DFT results

hybrid DFT (HSE06) run on AlSb, -3.6% (001) biaxial strain (remark: without LO-TO splitting) finished: highest phonon wavenumber at q = 0 (without LO–TO splitting) = 339 cm⁻¹ [experiment: unstrained AlSb (F-43m): highest zone-centre phonon = 319 cm⁻¹ (infrared reststrahlen reflectivity)]
DFT-LDA run on TaIr [P4/mmm], +1.5% uniaxial strain along [100], other dimensions held finished: near-Fermi-level density of states (DOS, window half-width ≈ 0.2 eV) = 0.723 states/eV per atom, mean Fermi speed = 6.475 10⁵ m/s, energy difference ΔE with respect to the unstrained lattice = 5.338 meV per atom, uniaxial stress (+ tensile, − compressive) = 7.121 GPa
DFT (r2SCAN) run on ZnHfO3 [R3c], -0.75% [1-100] uniaxial strain finished: static k value = 27.2
PET-OMAD-S (machine-learned potential) run on ScInAl2N4 [R-3m], -2.4% biaxial strain in the (0001) plane finished: energy difference ΔE with respect to the unstrained lattice = 20.26 meV per atom, average in-plane stress (tensile positive) = -13.91 GPa
PBE0-1/3 run on CuAgHgSnS4 [I-4] finished: calculated band gap = 2.17 eV
hybrid DFT (HSE06) run on AlTlSb2 [I-42d] finished: calculated band gap = 0.35 eV
DFT (r2SCAN) run on Cs2KMoBr4F2 [I4/mmm] finished: magnetic moment = 0.30 μB/atom
hybrid DFT (HSE06) run on KRuO3 [P21/m] finished: maximum local spin moment = 0.515 Bohr magnetons
r2SCAN+SOC run on La6Sb2Bi3As [C2] (remark: doubtful: it includes the strain energy of another functional's geometry) finished: formation enthalpy = -1.46 eV atom⁻¹
DFT (PBEsol) run on ReCoB2 [Amm2] finished: lowest Γ-point phonon frequency excluding acoustic modes (imaginary reported as negative) = 139.6 cm⁻¹
DFT (PBEsol) run on KErTe2 [R-3m] finished: lowest Γ-point phonon frequency excluding acoustic modes (imaginary reported as negative) = 87.91 cm⁻¹
rSCAN run on K2Mg3GeP4 [C222] (remark: doubtful: it includes the strain energy of another functional's geometry) finished: formation enthalpy = -0.63 eV atom⁻¹
M06-2X run on HfO2 [P42/nmc], +3.6% shear strain between [001] and [110] finished: calculated band gap = 9.33 eV [experiment: unstrained HfO2 (amorphous): band gap = 5.7 eV (electron energy loss spectroscopy)]
hybrid DFT (HSE06) run on ordered Ti2Mo0.5W0.5C2 [Pm], +1.5% (001) biaxial strain finished: volume per atom = 11.7 Å³/atom
DFT (PBEsol) run on ZnY [Pm-3m], at the lattice parameters of MgY finished: near-Fermi-level density of states (DOS, window half-width ≈ 0.2 eV) = 1.142 states/eV per atom, mean Fermi speed = 3.270 10⁵ m/s
hybrid DFT (HSE06) run on YSc2In2N5 [Imm2] finished: calculated band gap = 2.30 eV